crystal & symmetry & system & theory & remark & volume [Å³/atom] & experiment \\
\hline
zinc blende AlP & - & - & GFN1-xTB (tight binding) & - & 21.5 & - \\
ZrWMo4N6 & P3m1 & +1.2% uniaxial strain along [1-100] & DFT-PBEsol & - & 10.2 & - \\
Ga$_3$Ge$_2$ & P4/mbm & - & DFT (r2SCAN) & - & 19.3 & - \\
Ba3ZrTi2O9 & Pmm2 & at 5 GPa & rigid-ion Morse (force field) & doubtful & 13.2 & - \\
NiSi$_2$ & Fm$\bar{3}$m & at 9 gigapascals & GFN1-xTB (tight binding) & - & 13.9 & NiSi2 (Fm-3m) at ambient pressure: volume = 13.17 Å³/atom (diffraction) \\
HfZr$_2$SiO$_8$ & Pmmm & at 7.5 gigapascals & PET-OMat-S (machine-learned potential) & - & 11.4 & - \\
cubic perovskite CsPbI$_3$ & - & - & DFT (r2SCAN) & - & 51.2 & CsPbI3 (Pnma): volume = 47.46 Å³/atom (295 K, diffraction) \\
1T-PtSe$_2$ & - & (0001)-plane biaxial strain: +0.75% & optB88-vdW & - & 21.9 & unstrained PtSe2 (P-3m1): volume = 20.18 Å³/atom (diffraction) \\
Ru$_2$Ni$_5$Ge$_2$Si$_2$ & P3m1 & - & MACE-MPA-0 (machine-learned potential) & - & 12.9 & - \\
Ga$_2$AlAs$_3$ & P3m1 & - & DFT-PBEsol & - & 23.3 & - \\
GeSSe & P3m1 & - & PET-MAD-S 1.6+D3(BJ) (machine-learned potential) & - & 21.2 & - \\
Ge$_3$TiO$_8$ & P2/m & - & CHGNet 0.3.0+D3(BJ) (machine-learned potential) & - & 9.8 & - \\